Computed values

At the PBE+D3(BJ) level, LuGaAl₂O₆ (space group C2/m) shows a computed lowest direct bandgap of 3.274 eV.
When ScN (rock-salt, Fm-3m) is measured, the smallest direct gap is 2.1 eV. At the GW (G₀W₀@LDA) level, zinc-blende scandium(III) nitride (space group F4̄3m) shows a computed lowest direct bandgap of 3.581 eV.
At the HSE06@PBE level, ordered LiTa₀.₅Nb₀.₅O₃ (space group C2) ((001) plane strained biaxially by -2.25%, remaining dimensions unchanged) shows a computed lowest direct bandgap of 5.594 eV.
At the r2SCAN+rVV10 level, AlBN₂ (space group Cm) shows a computed lowest direct bandgap of 1.618 eV.
As measured, In0.5Ga0.5P (alloy, F-43m) has a band gap of 1.9 eV (298 K, direct, random alloy (disordered Ga/In)). According to revPBE, ordered In₀.₅Ga₀.₅P (space group P3m1) has a computed lowest direct bandgap of 0.784 eV.
At the HSE06 hybrid DFT level, ordered Ba₀.₅Ca₀.₅Hf₀.₅Ti₀.₅O₃ (space group F4̄3m) (in the BaSrHfTiO₆ lattice) shows a computed lowest direct bandgap of 3.936 eV.
According to PBE0@PBE, ordered Ba₀.₅Ca₀.₅ZrO₃ (space group Amm2) (in the BaSrZr₂O₆ lattice) has a computed lowest direct bandgap of 6.335 eV.
Experimentally, SnO2 (Pbcn) has a band gap of 3.74 eV (film, optical transmission). According to GLLB-SC, alpha-PbO2-type tin(IV) oxide has a computed lowest direct bandgap of 3.423 eV.
Experiment gives Ga0.25Al0.75N (alloy, wurtzite, P63mc) a band gap of 5.25 eV (film, 300 K, deep-UV photoluminescence). At the GW (G₀W₀@PBE) level, ordered Ga₀.₂₅Al₀.₇₅N (space group P4̄3m) shows a computed lowest direct bandgap of 4.756 eV.
According to DFT (PBEsol), ordered AlP₀.₂₅Sb₀.₂₅As₀.₅ (space group I4̄) ((110) plane strained biaxially by +2.4%, remaining dimensions unchanged) has a computed lowest direct bandgap of 0.882 eV.
Experimentally, AgNbO3 (Pbcm) has a band gap of 2.8 eV (polycrystal, UV-vis absorption). According to DFT (PBE), T-phase silver metaniobate has a computed lowest direct bandgap of 1.048 eV.
According to PBE+D3(BJ), SnSO₅ (space group Pnma) has a computed lowest direct bandgap of 0.178 eV.
According to HSE06@PBE, InBN₂ (space group I4̄2d) has a computed lowest direct bandgap of 2.872 eV.
At the DFT-LDA level, TeSe₁₁ (space group C2) shows a computed lowest direct bandgap of 0.288 eV.
In experiments on ZnSe (F-43m), the band gap is 2.82 eV. At the PBE+D3(BJ) level, ZnSe (space group P4/nmm) shows a computed lowest direct bandgap of 1.552 eV.
At the DFT (PBE) level, W₂MoO₉ (space group Cmmm) (pressurized to 7.5 GPa) shows a computed lowest direct bandgap of 1.077 eV.